DFT results

We ran r2SCAN-L on Y2Ru2Zn (Immm, #71) (under +1.2% shear between [010] and [100]) and found that its density of states within about 0.2 eV of the Fermi level is 0.858 states/eV per atom.
We ran GGA-PBEsol on Na2BaSrBi2 (P-4m2, #115) and found that its elastic constant C13 is 14.00 GPa, its elastic constant C33 is 39.83 GPa, its elastic constant C44 is 8.54 GPa, its Poisson's ratio (Hill average) is 0.302, its longitudinal speed of sound in a polycrystal is 2.749 km/s and its transverse speed of sound in a polycrystal is 1.464 km/s.
When Co2Ni2Ga3Hg (Fmmm, #69) is calculated with r²SCAN, the net magnetic moment is 0.3 μB per atom.
When FrCs3CuBr3 (Amm2, #38) is calculated with vdW-DF2, the volume is 52 Å³ per atom.
When B4PSb3 (R3m, #160) is calculated with DFT-LDA, the formation energy is 0.3 eV per atom.
We ran LAK on AgLaCuGa2 (I-4m2) and found that its calculated band gap is 0.0 eV.
When TbRu2B2 (I4/mmm, #139) (uniaxial strain ε = -1.5% along [110]) is calculated with PBEsol+SOC, the net magnetic moment is 1.2 μB per atom.
When In2GaAlP4 (R3m, #160) (fixed In2GaAlAs4 cell) is calculated with GW (G0W0@r2SCAN), the calculated band gap is 1.3 eV. In the lab, unstrained Al0.25Ga0.25In0.5P (alloy, F-43m) shows a band gap of 2.25 eV (disordered alloy, at direct-indirect crossover composition).
We ran DFT-LDA on CuPdAs (P4/nmm, #129) and found that its formation energy is -0.1 eV per atom.
When BiGaSe3 (R3m, #160) is calculated with r2SCANh, the calculated band gap is 0.8 eV.
When CsYIn2Br6 (R3, #146) is calculated with r²SCAN, the hole mass (harmonic mean over directions) is 1.029 m_e, the elastic constant C11 is 15.46 GPa, the elastic constant C12 is 15.63 GPa, the elastic constant C13 is 9.41 GPa, the elastic constant C33 is 9.91 GPa and the elastic constant C44 is 4.12 GPa.
We ran MACE-MPA-0 (machine-learned potential) on Al3B2P3As2 (R3m, #160) and found that its volume is 18 Å³ per atom.
We ran HSE on Mg6LaZr (P4/mmm, #123) and found that its density of states within about 0.2 eV of the Fermi level is 0.484 states/eV per atom.
When AlGaN2 (Cmmm, #65) is calculated with HSE, the formation energy is -1.0 eV per atom.
When Ba2FeO3 (Immm, #71) is calculated with r²SCAN (remark: doubtful), the bulk modulus is 88 GPa.
We ran r2SCAN+D3(BJ) on V2Se3Te (P-6m2, #187) and found that its formation energy is -0.7 eV per atom.
When ScPt6In (P4/mmm, #123) is calculated with r2SCAN+SOC, the formation energy is -0.8 eV per atom.
We ran AM05 on Sc2TiN (Immm, #71) (remark: doubtful: it includes the strain energy of another functional's geometry) and found that its formation energy is -1.0 eV per atom.
When Mg2STe (I-42d, #122) is calculated with GGA-PBEsol, the formation energy is -1.1 eV per atom.
We ran GGA-PBEsol on TaRuPtCu (Pmmm, #47) (remark: without LO-TO splitting) and found that its highest zone-center phonon frequency is 224 cm⁻¹.
When CN (Pnnm, #58) is calculated with PBEsol+D3 (remark: without LO-TO splitting), the highest zone-center phonon frequency is 1338 cm⁻¹. In experiments on CN (Pbca), the highest zone-centre phonon is 2340 cm⁻¹ (20 K, Raman spectroscopy).
We ran r²SCAN on CaCd2O3 (P-3m1, #164) and found that its calculated smallest direct gap is 1.433 eV.
When Au4Se4Br3F (P1, #1) is calculated with HSE, the calculated smallest direct gap is 1.402 eV and the hole mass (harmonic mean over directions) is 1.484 m_e.
When HfTi2N2 (Immm, #71) (under 7.5 GPa pressure) is calculated with HISS (remark: without LO-TO splitting), the highest zone-center phonon frequency is 675 cm⁻¹.
We ran PET-MAD-S 1.6 (machine-learned potential) on LuTaS4 (C2/c) (+0.5% uniaxial strain along [001]) (remark: without LO-TO splitting) and found that its highest zone-center phonon frequency is 441 cm⁻¹.
We ran GGA-PBEsol on CaAu2In (Fm-3m, #225) and found that its formation energy is -0.6 eV per atom.
We ran optB88-vdW on beta-Nb2N (P-31m) (remark: doubtful: it includes the strain energy of another functional's geometry) and found that its formation energy is -1.0 eV per atom. Experiment gives Nb2N (P-31m) a formation enthalpy of -255.6 kJ/mol (298.15 K, combustion bomb calorimetry).
We ran PET-OMat-S (machine-learned potential) on CdHgZn2Te4 (Cm, #8) and found that its volume is 33 Å³ per atom.
When Cd2Sn2As2BiSb (C2) (+2.4% uniaxial strain along [100], other dimensions held) is calculated with GGA-PBEsol, the energy relative to the unstrained cell is 3.627 meV/atom and the uniaxial stress, positive in tension is 1.520 GPa.
When MoMnAl (I4mm, #107) is calculated with LAK, the density of states within about 0.2 eV of the Fermi level is 0.486 states/eV per atom and the mean Fermi velocity is 3.500 10⁵ m/s.
When Mg2CdHgS3Se (Pm, #6) is calculated with HSE, the mean distance from the Mg site to its 4 nearest neighbours is 2.489 Å.
When AcScTeO6 (P312, #149) (uniaxial strain ε = +1% along [0001]) is calculated with MACE-MPA-0+D3(BJ) (machine-learned potential), the volume is 15 Å³ per atom.